When the (20-21) surface of CaAgAs (space group P-62m, No. 189) is calculated with DFT-r2SCAN, the surface energy is 0.85 J/m².
When SrNdInO4 (space group I4mm, No. 107) is calculated with DFT-r2SCAN, the volume is 15.0 Å³ per atom.
When Sc2GeTe4 (space group C2/m, No. 12) is calculated with Boltzmann equation in r2SCAN+rVV10, the share of the lattice thermal conductivity that is tunnelling between modes at 300 K by the Boltzmann equation in r2SCAN is 14.44 %, the ratio of the lattice thermal conductivity in r2SCAN with dispersion forces at 300 K in the best direction to that in the worst is 1.3, the lattice thermal conductivity in r2SCAN with dispersion forces at 300 K in the worst direction is 1.05 W/(m K), the mean width of the phonons, as a share of their frequency, in r2SCAN with dispersion forces at 300 K is 4.2 % and the mean lattice thermal conductivity at 300 K by the Boltzmann equation in r2SCAN is 1.17 W/(m K).
When ullmannite-type IrSbSe is calculated with Boltzmann equation in the hybrid HSE06, the share of the lattice thermal conductivity that is tunnelling between modes at 300 K by the Boltzmann equation in HSE06 is 0.40 %, the ratio of the best direction's lattice thermal conductivity to the worst's at 300 K by the Boltzmann equation in HSE06 is 1.00, the lattice thermal conductivity in its worst direction at 300 K by the Boltzmann equation in HSE06 is 21.21 W/(m K), the mean width of the phonons, as a share of their frequency, at 300 K by the Boltzmann equation in HSE06 is 0.21 % and the mean lattice thermal conductivity in HSE06 at 300 K is 21.21 W/(m K).
We ran DFT-r2SCAN on Ni5Zn2Sb (space group Cmmm, No. 65) and found that its formation energy is -0.12 eV per atom.
We ran r2SCAN, for the best-conducting or the mean polarisation on CoGa4Al (space group I4/mcm, No. 140) (remark: above a zero of ε1 at 0.57 eV that is too damped to count) and found that its energy of the lowest plasmon for the best-conducting or the mean polarisation is 15.63 eV.
We ran DFT-r2SCAN on the (10-17) surface of Ta5W2 (space group R-3m) and found that its surface energy is 2.86 J/m².
We ran DFT-r2SCAN on CaMg4Ga2 (space group P42/mnm) and found that its density is 2.92 g/cm³, its energy above competing phases is 16 meV/atom, its cohesive energy is 2.33 eV/atom and its states at Fermi level is 0.44 per eV per atom.
We ran DFT-r2SCAN on Ti2W (space group P-3m1, No. 164) and found that its largest atomic moment is 0.44 μB, its magnetisation is 0.00 T, its size of the spin polarisation at Fermi level is 0.00 % and its lead of parallel spins over the best other order is -10 meV per magnetic atom.
When Sb8S3 (space group R-3m, No. 166) is calculated with r2SCAN+D4, the shear modulus is 21 GPa and the Young's modulus is 53 GPa.
When BiGa2Se4 (space group P4/nnc, No. 126) is calculated with phonons at Γ and the response to a field (r2SCAN+rVV10), the static permittivity, as AMSET was given it is 16.1 and the polar phonon's effective energy is 21 meV.
We ran DFT-r2SCAN on LaTiN2 (space group Pmmn, No. 59) and found that its shear modulus is 86 GPa and its Young's modulus is 221 GPa.
We ran isotropic Eliashberg theory in PBEsol on NbRhP (space group Pnma, No. 62) and found that its superconducting temperature by isotropic Eliashberg theory is 7.6 K. Experiment gives it a superconducting temperature of 4.08 K (C37 (Co2Si type)).
When ZrCr2 (space group Cmcm, No. 63) is calculated with DFT-r2SCAN, the density is 6.50 g/cm³, the energy above competing phases is 127 meV/atom, the cohesive energy is 4.09 eV/atom and the states at Fermi level is 0.75 per eV per atom. Experimentally, ZrCr2 (phase not stated) has a density of 6.8 g/cm³.
We ran r2SCAN+rVV10 on NbMo5 (space group Cmmm, No. 65) and found that its formation energy is -0.06 eV per atom.
We ran DFT-r2SCAN on MgBe2 (space group P6/mmm) and found that its formation energy is 0.34 eV per atom.
We ran an independent-particle absorption spectrum (r2SCAN+rVV10, shifted to HSE06's gap) on chalcopyrite copper thiogallate (space group I-42d, No. 122) and found that its theoretical height of the onset of absorption above the band gap is 0.12 eV, its birefringence at 589 nm is 0.005 and its refractive index at 589 nm is 2.80. Measurements on it find a size of the birefringence of 0.0057 (ne < no) and a refractive index of 2.67 (chalcopyrite).
When Al8SiO14 (space group Pmc21, No. 26) is calculated with r2SCAN+rVV10, the shear modulus is 75 GPa and the Young's modulus is 189 GPa.
We ran DFT-HSE06 on BaBi2Ta2O9 (space group I4/mmm) and found that its volume is 13.7 Å³ per atom. Measurements on it find a volume of 14.09 Å³/atom (diffraction).
When Dy2Y2Ir3 (space group I213, No. 199) is calculated with DFT-r2SCAN (remark: 4f moments left out), the net magnetic moment is 0.00 μB per atom.
When InSnBi (space group I41md, No. 109) is calculated with r2SCAN+rVV10, the lowest plasma frequency of any direction is 1.56 eV, the highest plasma frequency of any direction is 1.74 eV, the plasma frequency along a is 1.74 eV, the plasma frequency along b is 1.74 eV, the plasma frequency along c is 1.56 eV and the root-mean-square Fermi velocity is 5.49 10⁵ m/s.
When Ti3BiTe (space group P21/m) is calculated with DFT-r2SCAN, the theoretical band gap is 0.00 eV.
We ran DFT-r2SCAN on Ni5BeB2 (space group I4/mcm, No. 140) and found that its bulk modulus is 230 GPa.
When the (112) surface of Fe8Co2Ga (space group C2/m, No. 12) is calculated with DFT-r2SCAN, the surface energy is 2.37 J/m².
When ilmenite-type CuVO3 (space group R-3, No. 148) is calculated with derived from AMSET without the carriers' screening of phonons (r2SCAN's bands fitted to HSE06's, with spin-orbit coupling), and from the phonons' Boltzmann equation (r2SCAN+U), the peak figure of merit with electrons at 600 K for the lattice scaled from 300 K is 0.317.
We ran r2SCAN+rVV10 on KPrTe2 (space group R-3m, No. 166) and found that its volume is 37.4 Å³ per atom. Experiment gives KPrTe2 (R-3m) a volume of 37.21 Å³/atom (diffraction).
We ran DFT-r2SCAN on Zr2Ga3 (space group Fdd2, No. 43) and found that its formation energy is -0.69 eV per atom.
When SrCo2B2 (space group I4/mmm) is calculated with r2SCAN, with independent particles, the film's extinction coefficient k at 193 nm is 1.33, the film's refractive index n at 193 nm is 1.78 and the thickness for an optical density of 3 at 193 nm is 81 nm.
When MgCuAs (space group F-43m) is calculated with Meep, on r2SCAN, the wire-grid extinction ratio at 193 nm is 19.0 dB and the wire-grid transmittance at 193 nm is 33 %.
When stannite-type Cu2ZnSiTe4 is calculated with HSEsol, the formation energy is -0.29 eV per atom.
When Zr2AsO2 (space group I4/mmm, No. 139) is calculated with DFT-r2SCAN, the density is 6.62 g/cm³, the energy above competing phases is 125 meV/atom and the cohesive energy is 6.64 eV/atom.
When rock-salt lead monotelluride (space group Fm-3m, No. 225) is calculated with DFT-r2SCAN, the electron-phonon coupling λ with 0.1 holes per atom in r2SCAN is 0.65, the logarithmic mean energy of the phonons that couple with 0.1 holes per atom in r2SCAN is 6.6 meV, the superconducting temperature by anisotropic theory with 0.1 holes per atom in r2SCAN is 2.4 K and the superconducting temperature with 0.1 holes per atom in r2SCAN is 2.1 K. When PbTe (Fm-3m) is measured, the superconducting temperature is 1.4 K (Tl-doped, maximum, p-type).